Formula; Space group; Case; experiment; Theory; Remark; Result
cubic plutonium cobalt carbide (PuCo3C); Pm-3m; -; -; DFT-LDA; -; formation energy from the elements -0.06 eV atom⁻¹
hexagonal Mg2ZnBN3; P6_3/mmc; -0.75% biaxial strain in the (0001) plane; -; PET-OMat-S (machine-learned potential); -; atomic volume 12.3 Å3/atom
hexagonal lanthanum cobalt indium sulfide (La3CoInS7); P6_3; spins alternating (0001) planes; -; r²SCAN; doubtful: it includes the strain energy of another functional's geometry; energy relative to the ferromagnetically initialized state -189.7 meV per Co atom
trigonal hafnium oxide (Hf2O); P-3m1; -; -; r²SCAN; -; "crystallographic density D_x 13.62 g cm⁻³; average distance from each atom to its closest neighbor 2.299 Å; lattice parameter along the a axis 3.197 Å; lattice parameter c 5.136 Å; ⟨d⟩ from the Hf site to its 3 NNs 2.299 Å"
cubic Ba2BiPO6; Fm-3m; -; -; MACE-MPA-0 (machine-learned potential); -; lowest zone-centre optic mode frequency (negative when imaginary) 62.93 cm⁻¹
GeBr2; P63mc; -; -; MS2; -; electron effective mass 0.39 m_e
hexagonal zirconium ruthenium aluminum carbide (Zr4RuAlC2); P-6m2; -; -; SCAN; -; N(E) within ~0.2 eV of E_F 0.607 states/eV per atom
tetragonal Cu-Ag compound CuAg7; I4/mmm; -; -; GGA-PBEsol; -; formation energy from the elements 0.05 eV atom⁻¹
rhombohedral Sn3Ge6Si5; R3m; -; -; DFT-LDA; doubtful: it includes the strain energy of another functional's geometry; formation energy from the elements 0.08 eV atom⁻¹
trigonal tin zinc selenide (SnZnSe2); P3m1; -; -; vdW-DF2; -; atomic volume 32.0 Å3/atom
cubic Au-Rh compound AuRh7; Fm-3m; -; -; GFN1-xTB (tight binding); -; lowest zone-centre optic mode frequency (negative when imaginary) 105.9 cm⁻¹
CoNi3; P-6m2; +0.5% biaxial strain in the (0001) plane; unstrained Co0.25Ni0.75 (alloy, Fm-3m): saturation moment per atom 0.89 μB; r²SCAN; -; total magnetic moment per atom 1.03 Bohr magnetons per atom
cubic Ag2Se (disilver selenide); Pn-3m; -; Ag2Se (β, orthorhombic, P212121): band gap 0.15 eV (bulk); SOGGA11; -; theoretical bandgap energy 2.07 eV
rhombohedral scandium indium sulfide (ScIn3S6); R-3; +1% biaxial strain in the (10-10) plane, other dimensions held; -; PET-OMat-S (machine-learned potential); -; "strain energy per atom 2.163 meV per atom; average in-plane stress (tensile positive) 1.510 GPa"
rhombohedral Y-Sc-Ni compound Y2ScNi9; R-3m; at 3 GPa; -; BEEF-vdW; doubtful: the run may have ended in a false, metastable or unconverged electronic or spin state; "N(E) within ~0.4 eV of E_F 0.973 states/eV per atom; highest spin moment of any atom 0.000 μB"
chalcopyrite BeGeN2; -; -; -; HSE; -; "stiffness matrix element C33 369.9 GPa; stiffness matrix element C44 210.6 GPa; VRH Poisson's ratio 0.204; isotropic aggregate V_P 9.206 km s⁻¹; polycrystalline transverse sound velocity 5.611 km s⁻¹; Debye characteristic temperature from elastic data 883.0 K"
monoclinic Bi4STe5; Cm; -; -; GFN1-xTB (tight binding); without LO-TO splitting; highest-frequency Γ mode without LO–TO splitting 244 cm⁻¹
orthorhombic Ta-W-Co-Ni compound TaWCo3Ni3; Amm2; -; -; HSE; -; Debye characteristic temperature from elastic data 464.1 K
rhombohedral lead tin zinc selenide (Pb5SnZnSe7); R3m; +1% uniaxial strain along [0001]; -; PET-OMAD-S (machine-learned potential); -; "strain energy per atom 0.320 meV per atom; uniaxial stress σ (positive in tension) 0.402 GPa"
orthorhombic Ni-Pd-Zn compound NiPdZn10; Imm2; +2.25% uniaxial strain along [010], other dimensions held; -; GGA-PBEsol; -; "N(E) within ~0.4 eV of E_F 0.289 states/eV per atom; strain energy per atom 4.253 meV per atom; uniaxial stress σ (positive in tension) 4.351 GPa"
triclinic C4H5N3O5; P-1; -; -; HSE06+D3(BJ); -; electron effective mass 4.26 m_e
orthorhombic Nb-Cr-Sn compound Nb6Cr2Sn; Imm2; +3% biaxial strain in the (001) plane; -; rMS-RPBEl; -; atomic volume 17.3 Å3/atom
rhombohedral lanthanum indium sulfide (LaInS2); R-3m; at 0.5 GPa; -; r²SCAN; -; harmonic mean of the directional hole effective masses 0.384 m_e
cubic NbO2 (niobium(IV) oxide); Fm-3m; -; NbO2 (I41/a): volume 11.59 Å³/atom (diffraction); r2SCAN+SOC; -; atomic volume 10.2 Å3/atom
rhombohedral zinc nickel oxide (ZnNiO2); R3m; spins parallel; -; r²SCAN; -; total magnetic moment per atom 0.50 Bohr magnetons per atom
RhSn2; Cmce; +1% uniaxial strain along [100]; unstrained RhSn2 (C16, I4/mcm): band gap 0 eV (a metal, no gap); HSE12; -; theoretical bandgap energy 0.00 eV
BaC2; C2/c; -; -; HSE12s; -; theoretical smallest direct gap 3.447 eV
orthorhombic Cu-Ir-Ni-Al compound CuIrNiAl; Pmmm; -; -; r²SCAN; -; "N(E) within ~0.2 eV of E_F 0.425 states/eV per atom; Fermi-surface average of v_F 3.887 10⁵ m/s; modulus of rigidity (Hill average) 87.97 GPa; VRH-averaged elastic modulus E 233.0 GPa; VRH Poisson's ratio 0.324; isotropic aggregate V_P 5.428 km s⁻¹"
orthorhombic indium gallium arsenide (In5Ga3As8); Pmm2; Pmm2 order with 54% unlike pairs; -; SevenNet-l3i5 (machine-learned potential); -; atomic volume 27.4 Å3/atom
C10H10Br2N2Pd; C2/m; -; -; rVV10; -; formation energy from the elements -0.17 eV atom⁻¹
orthorhombic lead tin sulfide (Pb3SnS4); Cmmm; at 4.5 GPa; -; GGA-PBEsol; -; theoretical bandgap energy 0.00 eV
orthorhombic nickel tin antimonide (Ni2SnSb); Amm2; -; -; PET-OMat-S (machine-learned potential); -; Debye characteristic temperature from elastic data 272.5 K